tetragonal PtHg2 (space group #123)
functional: DFT-r2SCAN
volume: 22.3 Å³ per atom
measured: volume 21.33 Å³/atom (diffraction)